Computed values

compound, symmetry, system, method, V/N [Å³/atom], experimental value
Ba₄Hf₃O₁₀, I4/mmm, -1% axial strain in the [001] direction, HSE06, 15.2, -
Hf2ZrSiS8, P-42m, -, GAM, 19.7, -
Br, C2/m, at p = 4 GPa, r²SCAN+rVV10, 26.7, "Br (Cmce) at ambient pressure: volume 32.99 Å³/atom (170 K, diffraction)"
Ru₂CoAl₃, P4/mmm, -, MACE-MPA-0 (machine-learned potential), 13.0, -
β′-MoO₃, -, -, PET-OMAD-S (machine-learned potential), 13.5, volume 13.18 Å³/atom (diffraction)
C₂₀H₁₆Br₄InS₈Se₈, P1̄, -, r²SCAN+D3(BJ), 16.0, -
BaLuP2O8, P-3m1, at 8 GPa, PET-OMat-S (machine-learned potential), 14.6, -
CsIBr₂, P6₃/mmc, -, PBEsol, 59.1, -